Computed values

PdLi in P-6m2 by SevenNet-l3i5 (machine-learned potential) => C$_{44}$ 18.46 GPa, Voigt-Reuss-Hill Poisson ratio ν$_{VRH}$ 0.345, longitudinal acoustic velocity (polycrystalline average) 4.119 km/s, isotropic aggregate V$_S$ 2.006 km/s, Debye temperature Θ$_D$ from the average sound velocity 276.8 K
Ge$_5$Si$_7$ in P3m1 by SevenNet-l3i5 (machine-learned potential) => C$_{44}$ 37.87 GPa, Voigt-Reuss-Hill Poisson ratio ν$_{VRH}$ 0.286, estimated Vickers hardness (empirical correlation) 6.194 GPa, longitudinal acoustic velocity (polycrystalline average) 6.187 km/s, isotropic aggregate V$_S$ 3.389 km/s, Debye temperature Θ$_D$ from the average sound velocity 403.4 K
cubic perovskite KPbBr3 in Pm-3m by DFT-PBEsol => C$_{44}$ 2.82 GPa, Voigt-Reuss-Hill Poisson ratio ν$_{VRH}$ 0.340
PdCo$_3$Fe$_4$ in P4/mmm by PET-OMat-S (machine-learned potential) => C$_{44}$ 108.2 GPa
wurtzite CdO by SevenNet-0 (machine-learned potential) => C$_{44}$ 17.60 GPa, Voigt-Reuss-Hill Poisson ratio ν$_{VRH}$ 0.402, longitudinal acoustic velocity (polycrystalline average) 4.227 km/s, isotropic aggregate V$_S$ 1.712 km/s, Debye temperature Θ$_D$ from the average sound velocity 224.3 K; vs experimental value: CdO (NaCl type, Fm-3m): Debye temperature 255 K (298 K, diffraction, X-ray Debye-Waller factors)
TaAs in I41md by DFT-PBE => C$_{44}$ 83.15 GPa, Voigt-Reuss-Hill Poisson ratio ν$_{VRH}$ 0.282, longitudinal acoustic velocity (polycrystalline average) 4.957 km/s, isotropic aggregate V$_S$ 2.729 km/s, Debye temperature Θ$_D$ from the average sound velocity 347.8 K
HgAg$_3$ in Pm-3m by DFT-PBEsol => C$_{44}$ 42.83 GPa, Voigt-Reuss-Hill Poisson ratio ν$_{VRH}$ 0.382, longitudinal acoustic velocity (polycrystalline average) 3.451 km/s, isotropic aggregate V$_S$ 1.509 km/s, Debye temperature Θ$_D$ from the average sound velocity 195.0 K
NbAg$_3$S$_4$ in P-43m by DFT (LDA) => C$_{44}$ 9.89 GPa, Voigt-Reuss-Hill Poisson ratio ν$_{VRH}$ 0.301, longitudinal acoustic velocity (polycrystalline average) 3.514 km/s, isotropic aggregate V$_S$ 1.875 km/s, Debye temperature Θ$_D$ from the average sound velocity 213.8 K
Ba2FeNbO6 in P4/mmm by PET-OMat-S (machine-learned potential) => C$_{44}$ 92.73 GPa
AgKO in I4/mmm by PET-OMAD-S (machine-learned potential) => C$_{44}$ 7.52 GPa, Voigt-Reuss-Hill Poisson ratio ν$_{VRH}$ 0.320, longitudinal acoustic velocity (polycrystalline average) 3.388 km/s, isotropic aggregate V$_S$ 1.743 km/s, Debye temperature Θ$_D$ from the average sound velocity 208.7 K
ZrAl$_2$PbO$_6$ in P4/mmm by SevenNet-0 (machine-learned potential) => C$_{44}$ 103.1 GPa, Voigt-Reuss-Hill Poisson ratio ν$_{VRH}$ 0.290, longitudinal acoustic velocity (polycrystalline average) 6.812 km/s, isotropic aggregate V$_S$ 3.705 km/s, Debye temperature Θ$_D$ from the average sound velocity 561.4 K
infinite-layer CuCaO$_2$ by MACE-MPA-0 (machine-learned potential) => C$_{44}$ 40.69 GPa, Voigt-Reuss-Hill Poisson ratio ν$_{VRH}$ 0.270, longitudinal acoustic velocity (polycrystalline average) 6.838 km/s, isotropic aggregate V$_S$ 3.840 km/s, Debye temperature Θ$_D$ from the average sound velocity 554.2 K
Zn$_2$CdMg$_3$O$_6$ in P3m1 by SevenNet-l3i5 (machine-learned potential) => C$_{44}$ 32.34 GPa
NbSi4C5 in P3m1 by GFN1-xTB (tight binding) (remark: doubtful: the cell is unstable against strain in DFT) => C$_{44}$ 64.78 GPa
Co$_3$PO$_4$F$_3$ in R3 by MACE-MPA-0 (machine-learned potential) (remark: doubtful: it relaxed to a cell whose proportions differ from the given one's by over 8%) => C$_{44}$ 22.21 GPa, Voigt-Reuss-Hill Poisson ratio ν$_{VRH}$ 0.227, longitudinal acoustic velocity (polycrystalline average) 3.752 km/s, isotropic aggregate V$_S$ 2.231 km/s, Debye temperature Θ$_D$ from the average sound velocity 289.6 K
Ru4GeSi3 in R3 by MACE-MPA-0 (machine-learned potential) => C$_{44}$ 97.16 GPa
TiZrCa$_2$O$_4$S$_2$ in I4mm by MACE-MPA-0 (machine-learned potential) => C$_{44}$ 27.58 GPa
Ga$_3$PAsSb in P3m1 by DFT-PBE (remark: doubtful) => C$_{44}$ 33.05 GPa, Voigt-Reuss-Hill Poisson ratio ν$_{VRH}$ 0.259, estimated Vickers hardness (empirical correlation) 4.923 GPa, longitudinal acoustic velocity (polycrystalline average) 4.536 km/s, isotropic aggregate V$_S$ 2.587 km/s, Debye temperature Θ$_D$ from the average sound velocity 293.4 K
Hg$_2$SSe in R3m by Stillinger-Weber (force field) => C$_{44}$ 19.19 GPa, Voigt-Reuss-Hill Poisson ratio ν$_{VRH}$ 0.340, longitudinal acoustic velocity (polycrystalline average) 3.313 km/s, isotropic aggregate V$_S$ 1.631 km/s, Debye temperature Θ$_D$ from the average sound velocity 182.7 K
AgSbS$_2$ in R3m by PET-OMat-S (machine-learned potential) => C$_{44}$ 4.07 GPa, Voigt-Reuss-Hill Poisson ratio ν$_{VRH}$ 0.413, longitudinal acoustic velocity (polycrystalline average) 3.664 km/s, isotropic aggregate V$_S$ 1.407 km/s, Debye temperature Θ$_D$ from the average sound velocity 164.2 K
AlB$_2$N$_2$P in P3m1 by MACE-MPA-0 (machine-learned potential) => C$_{44}$ 102.0 GPa, Voigt-Reuss-Hill Poisson ratio ν$_{VRH}$ 0.320, estimated Vickers hardness (empirical correlation) 13.01 GPa, longitudinal acoustic velocity (polycrystalline average) 10.14 km/s, isotropic aggregate V$_S$ 5.217 km/s, Debye temperature Θ$_D$ from the average sound velocity 823.9 K
wurtzite InSb in P6$_3$mc by PBE+D3(BJ) (remark: doubtful) => C$_{44}$ 15.40 GPa, Voigt-Reuss-Hill Poisson ratio ν$_{VRH}$ 0.310, estimated Vickers hardness (empirical correlation) 2.729 GPa, longitudinal acoustic velocity (polycrystalline average) 3.422 km/s, isotropic aggregate V$_S$ 1.796 km/s, Debye temperature Θ$_D$ from the average sound velocity 182.7 K; vs experimental value: InSb (F-43m): Poisson's ratio 0.298 (isotropic average of measured elastic constants), longitudinal speed of sound 3.66 km/s (298 K), transverse speed of sound 1.91 km/s (293 K); InSb (sphalerite, F-43m): Vickers hardness 2.2 GPa (50 g load); InSb (zincblende, F-43m): Debye temperature 200 K (from elastic constants)
InLiTe$_2$ in R3m by DFT-PBE (remark: doubtful) => C$_{44}$ 9.95 GPa, Voigt-Reuss-Hill Poisson ratio ν$_{VRH}$ 0.319, longitudinal acoustic velocity (polycrystalline average) 2.946 km/s, isotropic aggregate V$_S$ 1.518 km/s, Debye temperature Θ$_D$ from the average sound velocity 155.9 K
NbTaAg$_2$O$_6$ in R3 by MACE-MPA-0 (machine-learned potential) => C$_{44}$ 29.53 GPa, Voigt-Reuss-Hill Poisson ratio ν$_{VRH}$ 0.357, longitudinal acoustic velocity (polycrystalline average) 4.783 km/s, isotropic aggregate V$_S$ 2.256 km/s, Debye temperature Θ$_D$ from the average sound velocity 324.1 K